First-principles data

Q: What does r²SCAN give for alpha-Ti [P63/mmc]?
A: The D(E) averaged from about 0.2 eV below to about 0.2 eV above EF is 0.932 states/eV per atom, the Fermi velocity averaged over the Fermi surface is 3.113 10⁵ m/s, the isotropically averaged Drude plasma energy is 3.910 eV, the ωp (basal plane) is 3.844 eV, the c-axis Drude plasma frequency is 4.038 eV and the mean ρ0 × λ over crystal directions is 12.02 10⁻¹⁶ Ω m².
Measurements on Ti (P63/mmc) find a plasma energy of 2.52 eV (Drude fit by eye to infrared optical constants).

Task: estimate the PET-MAD-S 1.6 (machine-learned potential) result for Ca4GeS5 [No. 79].
Answer: formation energy from the elements -2.0 eV atom⁻¹

Q: What does HSE06+D3(BJ) give for NaZnCl3 [Cmc21]?
A: The V/N is 24 Å^3/atom.

Q: What does PBEsol give for magnesium vanadium oxide (Mg2VO3) [No. 71]?
A: The electron effective mass m* is 0.39 m_e.

Task: estimate the HSE12s result for GeSbSe3 [No. 148].
Answer: calculated band gap Eg 0.6 eV

Q: What does PBEsol give for the Co-Al compound Co5Al2 [No. 166]?
A: The total magnetic moment per atom is 0.9 Bohr magnetons per atom.

Task: estimate the rSCAN result for the V-Pd-Pt compound VPd2Pt [No. 123] (-2.4% (100) biaxial strain, out-of-plane dimension fixed).
Answer: total magnetic moment per atom 0.3 Bohr magnetons per atom

Q: What does PET-MAD-S 1.6 (machine-learned potential) give for In2BP3 [No. 119] ((001) plane strained biaxially by -0.5%)?
A: The V/N is 20 Å^3/atom.

Task: estimate the GW (G0W0@r²SCAN) result for ScAsO4 [No. 65].
Answer: calculated min. direct gap 3.042 eV

Task: estimate the PBEsol result for InB3N4 [No. 215] (remark: doubtful).
Answer: hole effective mass (harmonic mean over directions) 1.042 m_e

Q: What does r²SCAN50+SOC give for M-type TaLuO4 [No. 15]?
A: The calculated band gap Eg is 9.2 eV.

Q: What does SevenNet-0+D3(BJ) (machine-learned potential) give for beryllium manganese telluride (BeMn3Te4) [No. 8] (remark: doubtful)?
A: The V/N is 28 Å^3/atom.